1. CoCu4 in R-3m: PET-OMat-S (machine-learned potential) (remark: without LO-TO splitting) highest zone-center phonon 257 cm⁻¹
2. LiAgCl2 in R3m: optB88-vdW elastic constant C33 47.90 GPa, elastic constant C44 3.82 GPa, Poisson's ratio (Hill average) 0.424, longitudinal speed of sound in a polycrystal 3.055 km/s, transverse speed of sound in a polycrystal 1.109 km/s, elastic Debye temperature 130.5 K
3. Ca2MgH4P2O10 in P-1, -2% biaxial strain in the (001) plane: vdW-DF-C09 hole mass (harmonic mean over directions) 2.801 m_e
4. Ge3SiO8 in C2, uniaxially strained by +1% along [100]: DFT-PBE energy relative to the unstrained cell 0.265 meV/atom, uniaxial stress, positive in tension 0.429 GPa
5. Ta4RhAl11 in C222: DFT-PBE density of states within about 0.4 eV of the Fermi level 0.396 states/eV per atom
6. MnCoPd3Pt3 in Pmm2, constrained to the MnCoPd3Ni3 lattice: DFT-PBE mean distance to the nearest neighbour 2.622 Å, mean distance from the Pt site to its 12 nearest neighbours 2.644 Å
7. cubic ZrN: RPBE+SOC formation energy -1.55 eV per atom; vs measured: formation enthalpy = -1.893 eV/atom (fcc metal lattice, 298 K)
8. MgHfO3 in Pnma: DFT-PBEsol volume 11.1 Å³ per atom
9. rock-salt AgI: PBE+D3 shear modulus (Hill average) 12.12 GPa, Young's modulus (Hill average) 32.86 GPa, elastic constant C11 60.30 GPa, elastic constant C12 26.93 GPa, elastic constant C44 9.76 GPa; vs measured: AgI (β, P63mc): shear modulus = 4.4 GPa, Young's modulus = 12 GPa
10. SnGe in P63mc: DFT-r2SCAN (remark: doubtful: it includes the strain energy of another functional's geometry) energy relative to the zinc blende structure 15.82 meV/atom
11. NiCu2Al in P2/m, +0.5% biaxial strain in the (001) plane: PET-OMat-S (machine-learned potential) energy relative to the unstrained cell 0.553 meV/atom, mean in-plane stress, positive in tension 1.450 GPa
12. Sc4N3F3 in C2, uniaxially strained by +2% along [100]: PET-MAD-S 1.6 (machine-learned potential) volume 12.9 Å³ per atom
13. TiO2 (anatase), -1.2% (001) biaxial strain: DFT-PBE lowest optical phonon at the zone centre (negative if imaginary) 142.8 cm⁻¹, mean electronic relative permittivity 6.664, long-wavelength refractive index (mean over directions) 2.582, birefringence (extraordinary less ordinary index) -0.119; vs measured: unstrained TiO2 (anatase, I41/amd): electronic permittivity = 6.25 (single crystal, from square of refractive index), refractive index = 2.6 (at 589 nm, single listed index), size of the birefringence = 0.073 (at 589 nm)
14. B1 TiC: GFN1-xTB (tight binding) volume 9.8 Å³ per atom; vs measured: volume = 10.13 Å³/atom (diffraction)
15. Sn6SiO8 in P63mc: DFT-HSE06 calculated smallest direct gap 2.425 eV
16. FeRuP in Amm2, constrained to the FeCoP lattice: DFT-PBE mean distance to the nearest neighbour 2.181 Å, mean distance from the Ru site to its first shell of neighbours 2.529 Å
17. CaCu5-type LaNi5: DFT-PBEsol density of states within about 0.2 eV of the Fermi level 0.989 states/eV per atom, spin polarisation near the Fermi level -28.96 %, largest spin moment on one atom 0.359 μB
18. ZrSSe in R3m: PBE+D3(BJ) volume 22.8 Å³ per atom
19. Na2CO3 in C2/m, +2% biaxial strain in the (010) plane: DFT-r2SCAN calculated band gap 4.72 eV
20. In4Al2NSb5 in P3m1: SevenNet-0 (machine-learned potential) formation energy 0.10 eV per atom
21. InAl3N4 in Cm: DFT-r2SCAN mean distance from the In site to its 4 nearest neighbours 2.099 Å
22. Te2Ta2S9 in Fdd2: DFT-PBEsol volume 23.6 Å³ per atom
23. In2CS in P3m1: DFT-PBEsol (remark: doubtful) shear modulus (Hill average) 30.94 GPa, Young's modulus (Hill average) 81.37 GPa, elastic constant C11 134.8 GPa, elastic constant C12 61.95 GPa, elastic constant C13 32.79 GPa, elastic constant C33 136.5 GPa
24. Be2Cd3S4Te in I-4m2: PET-OMat-S (machine-learned potential) formation energy -0.62 eV per atom